Simulation summary

formula; space group; system; functional; remark; mean atomic volume [Å³/atom]; measured
monoclinic TiPtSi2; #11; +0.75% (001) biaxial strain; WC; -; 15.6; -
NaLaTi2O6; P4/mmm; -; DFT-PBEsol; -; 11.6; -
monoclinic InTaCl8; #3; -; PBE+D3(BJ); -; 27.6; -
monoclinic TiBr4 (titanium tetrabromide); #15; +1.2% (001) biaxial strain; PBE+D3(BJ); -; 29.6; unstrained TiBr4 (Pa-3): volume = 35.67 Å³/atom (diffraction)
tetragonal Na2Au2TeSe; #99; at a pressure of 1 GPa; DFT-PBEsol; -; 22.2; -
hexagonal TiCu; #187; -; RPBE; -; 15.1; TiCu (P4/mmm): volume = 14.08 Å³/atom (diffraction)
cubic HfMo2; #227; -; SevenNet-0 (machine-learned potential); -; 18.2; volume = 17.97 Å³/atom (diffraction)
trigonal HfZrNbN3; #156; -; DFT-PBEsol; -; 11.2; -
monoclinic WMoS2Se2; #6; +3% (001) biaxial strain; GFN1-xTB (tight binding); doubtful: it relaxed to a cell whose proportions differ from the given one's by over 8%; 19.2; -
PbTiO3; Amm2; -; SevenNet-0+D3(BJ) (machine-learned potential); -; 12.6; PbTiO3 (P4mm): volume = 12.68 Å³/atom (298 K, diffraction)
NiN6H12O4; C2/m; +2.4% uniaxial strain along [010]; r²SCAN+rVV10; -; 7.9; -
monoclinic Cu4In3AlO8; #10; +1% strain applied along the [001] axis; DFT-r2SCAN; -; 12.8; -
cubic Mg3AsH3; #221; -; DFT-PBEsol; -; 16.8; -
B8 magnesium telluride; -; -; revPBE; -; 27.3; MgTe (P63mc): volume = 33.00 Å³/atom (diffraction)
GeSi5N8; Pm; +1.5% biaxial strain in the (010) plane; GFN1-xTB (tight binding); -; 11.8; -
trigonal CdZn2S3; #156; -1.5% strain applied along the [11-20] axis; CHGNet 0.3.0 (machine-learned potential); -; 22.1; -
β-silicon nitride; -; -; SevenNet-l3i5 (machine-learned potential); -; 10.6; volume = 10.39 Å³/atom (150 K, diffraction)
monoclinic Cd2Zn2Se3Te; #8; -; Stillinger-Weber (force field); -; 26.5; -
hexagonal Ru6MoSi6; #191; -; r²SCAN+rVV10; -; 13.9; -
trigonal WMoSi2C4; #156; ordered, space group P3m1, 10% unlike pairs; DFT-PBEsol; -; 11.4; -
beta-germanium nitride; -; +1% (0001) biaxial strain; DFT-PBE; -; 13.1; -
beta-molybdenum disilicide; #180; -; DFT (LDA); -; 13.0; MoSi2 (I4/mmm): volume = 13.42 Å³/atom (diffraction)
tetragonal NaAg2BiTe4; #121; -; DFT-PBEsol; -; 35.0; -
triclinic K2Fe3Ge5O14; #2; -; PBE+U; -; 13.9; -